DFT results

EAM (force field) run on Ag8Al in I4/mmm, -1.5% biaxial strain in the (110) plane (remark: without LO-TO splitting) finished: top zone-centre optical mode = 228 cm^-1
r2SCAN run on chalcopyrite copper indium diselenide, +2.4% biaxial strain in the (110) plane (remark: without LO-TO splitting) finished: top zone-centre optical mode = 203 cm^-1; vs lab value: unstrained CuInSe2 (I-42d): highest zone-centre phonon 212 cm⁻¹ (unpolarised far-infrared reflectivity)
r2SCAN run on SrAg2S2 in P-3m1 (remark: without LO-TO splitting) finished: top zone-centre optical mode = 258 cm^-1
PBEsol run on MgAuZn2 in I4/mmm, on the lattice of MgPdZn2 (remark: without LO-TO splitting) finished: top zone-centre optical mode = 298 cm^-1
PBEsol run on orthorhombic barium fluoride in Pnma (remark: without LO-TO splitting) finished: top zone-centre optical mode = 337 cm^-1; vs lab value: BaF2 (fluorite, Fm-3m): highest zone-centre phonon 240.9 cm⁻¹ (single crystal, 300 K, Raman spectroscopy)
LDA run on half-Heusler NbIrSn (remark: without LO-TO splitting) finished: top zone-centre optical mode = 201 cm^-1
rev-vdW-DF2 run on Hg2ZnSeTe2 in Imm2, at 3 GPa (remark: without LO-TO splitting) finished: top zone-centre optical mode = 196 cm^-1
PBEsol run on Rb3K2I5 in Immm (remark: without LO-TO splitting) finished: top zone-centre optical mode = 149 cm^-1
PET-MAD-S 1.6 (machine-learned potential) run on Ac2Lu2Te5S in Cm, -2.4% biaxial strain in the (010) plane (remark: without LO-TO splitting) finished: top zone-centre optical mode = 216 cm^-1
MACE-MPA-0 (machine-learned potential) run on BaFe2C2 in I4/mmm, +3% biaxial strain in the (001) plane, other dimensions held (remark: without LO-TO splitting) finished: top zone-centre optical mode = 537 cm^-1
PET-MAD-S 1.6 (machine-learned potential) run on cubic hafnium(IV) nitride in I-43d, -1.5% uniaxial strain along [110] (remark: without LO-TO splitting) finished: top zone-centre optical mode = 674 cm^-1
PBEsol run on Fe2CoPtNi2 in P4mm (remark: without LO-TO splitting) finished: top zone-centre optical mode = 285 cm^-1